DFT results

When K3Au3Bi2 [R-3m] is calculated with r2SCAN with spin-orbit coupling, the VBM spin splitting (r2SCAN) is 0.000 meV, the r2SCAN Rashba coefficient αR at the valence band maximum is 0.00 eV Å, the r2SCAN spin splitting at the conduction band minimum is 0.000 meV, the Rashba parameter at the conduction band minimum (r2SCAN) is 0.00 eV Å and the valley splitting at the valence band maximum (r2SCAN) is 0.000 meV.

We ran DFT-r2SCAN on Ba2Cu2O5 [Pbam] (remark: the magnetic order is undecided) and found that its magnetic moment is 0.03 Bohr magnetons per atom.

We ran vdW-DF3-opt2 on K2O (potassium oxide) [R-3m] and found that its heat of formation is -1.15 eV atom⁻¹. In the lab, K2O (cubic, Fm-3m) shows a formation enthalpy of -363 kJ/mol.

When MnCoP [Pnma] (double counting: fixed, kelvin: 600) is calculated with PBEsol+DMFT at 600 K with a fixed double counting, paramagnetic, the computed paramagnetic-phase band gap from dynamical mean-field theory is 0.0 eV, the largest long-lived local moment along one axis in paramagnetic DMFT is 2.7 Bohr magnetons and the maximum DMFT instantaneous local moment √⟨m_z²⟩ is 3.07 Bohr magnetons.

We ran HSEsol on KCuSc2S4 [Cmcm] and found that its computed energy gap is 1.62 eV.

When Na2RuIrO6 [R3] is calculated with r2SCAN+rVV10, the ρ_calc is 5.93 g/cm3, the signed distance to the hull of all other phases (positive above) is 31 meV per atom and the cohesive energy per atom is 4.67 eV atom⁻¹.

When tetragonal CsPb2Cl5 [I4/mcm] is calculated with DFT-PBE, the volume is 32.8 A^3/atom. In the lab, CsPb2Cl5 (I4/mcm) shows a volume of 30.19 Å³/atom (223 K, diffraction).

We ran DFT-PBEsol on YHf2SbO8 [P1] and found that its heat of formation is -2.97 eV atom⁻¹.

When ReS2Br8 [C2/m] is calculated with r2SCAN+rVV10, the volume is 29.6 A^3/atom.

When RaFeF5 [P21] is calculated with r2SCAN+U, the ρ_calc is 5.99 g/cm3.

When La2Ti2Ge2O11 [Cm] is calculated with DFT-HSE06, the computed energy gap is 4.25 eV.

We ran r2SCAN+rVV10 on La4C2Cl5 [P2/m] and found that its heat of formation is -1.98 eV atom⁻¹.

When Li2TiSnO5 [P4/nmm] is calculated with DFT-HSE06, the volume is 11.9 A^3/atom.

When Ho2CoPa4O14 [P4_2/mnm] is calculated with r2SCAN+U (remark: 4f moments left out; the magnetic order is undecided), the magnetic moment is 0.14 Bohr magnetons per atom.

We ran DFT-PBE on Sc4Ir11B5 [P4/m] and found that its largest site-resolved magnetic moment is 0.22 Bohr magnetons, its magnetization is 0.00 T, its absolute DOS spin polarization at EF is 0.0 % and its energy gain of the FM state over the most stable alternative spin configuration is 0.0 meV per magnetic atom.

We ran DFT-r2SCAN on NiWO4 [P2/c] and found that its heat of formation is -1.99 eV atom⁻¹. When it is measured, the formation enthalpy is -1.9499 eV/atom (monoclinic, 298 K).

When CuMn3Te3Br [P6_3/mmc] is calculated with DFT-r2SCAN, the ρ_calc is 5.83 g/cm3 and the cohesive energy per atom is 3.20 eV atom⁻¹.

When BaCrSi2O6 [I4/mmm] is calculated with r2SCAN+U, the ρ_calc is 3.99 g/cm3.

When Li8Al4As [R3m] is calculated with DFT-PBE, the magnetic moment is 0.00 Bohr magnetons per atom.

We ran DFT-PBE on EuMoO3 [Pm-3m] and found that its volume is 12.7 A^3/atom.

We ran r2SCAN+U on Rb2Cr3F9 [P1] (remark: the magnetic order is undecided) and found that its magnetic moment is 0.79 Bohr magnetons per atom.

When CdRu2O4 [I4_1/amd] is calculated with DFT-r2SCAN, the heat of formation is -1.01 eV atom⁻¹.

We ran DFT-PBE on LiScNiSi [F-43m] and found that its heat of formation is -0.64 eV atom⁻¹.

When NaReO4 (sodium perrhenate) [Cmcm] is calculated with DD-r2SCANH with spin-orbit coupling, the computed energy gap is 8.12 eV.

When TlSbO3 [R-3] is calculated with optB86b-vdW, the heat of formation is -1.33 eV atom⁻¹.

We ran DFT-HSE06 on Cu2ZnTiSe4 [I-4] and found that its computed energy gap is 1.52 eV.

When La3Ni2B2N3 [I4/mmm] is calculated with DFT-r2SCAN, the bulk modulus K is 153 GPa.

When Ba2GaTaO6 [Fm-3m] is calculated with DFT-HSE06, the computed energy gap is 5.52 eV.

When CsK2Au3Bi2 [P6_3/mmc] is calculated with r2SCAN+rVV10, the G is 9 GPa and the Young's modulus E is 23 GPa.

We ran DFT-PBE on LaPdGe3 [I4mm] and found that its volume is 20.7 A^3/atom.

We ran DFT-r2SCAN on CdAs2O6 (cadmium metaarsenate) [P-31m] and found that its ρ_calc is 5.97 g/cm3, its signed distance to the hull of all other phases (positive above) is -65 meV per atom and its cohesive energy per atom is 4.06 eV atom⁻¹.

When RbPO3 (rubidium metaphosphate) [Cc] is calculated with DFT-r2SCAN, the ion-clamped dielectric constant (r²SCAN) is 2.16.